[r2SCAN] tetragonal LaZn₂Tl₂ (I4/mmm): volume = 23.7 Å³ per atom
[r2SCAN] LiCaMgSiN3 (C2/m): volume = 11.6 Å³ per atom
[r2SCAN] tetragonal ScCoC₂ (P4/nmm): volume = 10.0 Å³ per atom
[r2SCAN] Re2TcB (Cmcm): volume = 12.2 Å³ per atom
[PBE] cubic TiBe₂ (Fd3̄m): volume = 11.1 Å³ per atom
[PBEsol] cubic Y₂PtAg (Fm3̄m): volume = 21.6 Å³ per atom
[r2SCAN+rVV10] rhombohedral LiSrN (R3m): volume = 16.6 Å³ per atom
[r2SCAN+rVV10] KHg2 (P6/mmm): volume = 28.7 Å³ per atom [experiment: KHg2 (Imma): volume = 30.55 Å³/atom (diffraction)]
[r2SCAN] tetragonal RbAg₂VO₄ (I4̄2m): volume = 15.8 Å³ per atom
[r2SCAN] tetragonal SrNdON (P4/mmm): volume = 17.1 Å³ per atom
[HSE06] cubic CdHfF₆ (Fm3̄m): volume = 19.0 Å³ per atom
[r2SCAN+D4] TeI2Br (C2/m): volume = 43.4 Å³ per atom
[r2SCAN+rVV10] tetragonal TaVTe (P4/nmm): volume = 20.2 Å³ per atom
[r2SCAN] Na2(NO2)(NO3) (C2): volume = 12.4 Å³ per atom
[r2SCAN] monoclinic Na₂PbMgO₄ (P2/m): volume = 12.1 Å³ per atom
[r2SCAN+rVV10] cinnabar (HgS) (P3121): volume = 23.8 Å³ per atom [experiment: volume = 23.55 Å³/atom (diffraction)]